delafossite copper scandium oxide (No. 166) by rigid-ion Morse (force field) => volume 12.7 Å³ per atom [measured: volume = 12.75 Å³/atom (diffraction)]
Cd2SeTe2Zn (No. 119) by LDA (remark: without LO-TO splitting) => top optical phonon 193 cm⁻¹
Pd10ZnCd (C2/m) by HSE06 => energy of formation -0.29 eV per atom
Bi2HfO6Sr (No. 146), under 9 GPa pressure by HSE12 => calculated smallest direct gap 4.569 eV
Zn5SeTe4 (I-4m2) by LDA (remark: doubtful: it includes the strain energy of another functional's geometry) => energy of formation -0.41 eV per atom
AgCaNi2Zn2 (No. 164), constrained to the CaAu2AgZn2 lattice by HSE03 => density of states within about 0.2 eV of the Fermi level 0.410 states/eV per atom
SSi3Te2Y6 (No. 12) by WC => density of states within about 0.4 eV of the Fermi level 0.319 states/eV per atom
BaF5Lu (No. 123) by PET-MAD-S 1.6 (machine-learned potential) (remark: without LO-TO splitting) => top optical phonon 440 cm⁻¹
As8Ge4MgZn3 (No. 1), constrained to the MgZn3Si4As8 lattice by r2SCAN (remark: without LO-TO splitting) => top optical phonon 338 cm⁻¹
B6W2Y (No. 191) by r2SCAN => energy of formation -0.29 eV per atom
FrLuSe2 (R-3m), +0.8% biaxial strain in the (10-10) plane by r2SCAN => lowest optical phonon at the zone centre (negative if imaginary) 41.89 cm⁻¹, mean electronic relative permittivity 5.266, long-wavelength refractive index (mean over directions) 2.295
ZrAu2Ga (Fm-3m) by MS-PBEl => energy of formation -0.55 eV per atom
AgPS (No. 62), +2.4% (001) biaxial strain, out-of-plane dimension fixed by r2SCAN (remark: without LO-TO splitting) => top optical phonon 506 cm⁻¹
lanthanum disulphide (LaS2) (No. 12), constrained to the LaSe2 lattice by HSE06 => calculated smallest direct gap 3.344 eV
Ag2NaTa3O9 (P-3m1) by MACE-MPA-0+D3(BJ) (machine-learned potential) (remark: without LO-TO splitting) => top optical phonon 932 cm⁻¹
rubidium bisulfide (RbHS) (No. 63), +1% isotropic strain within the (001) plane by SevenNet-l3i5 (machine-learned potential) => volume 28.0 Å³ per atom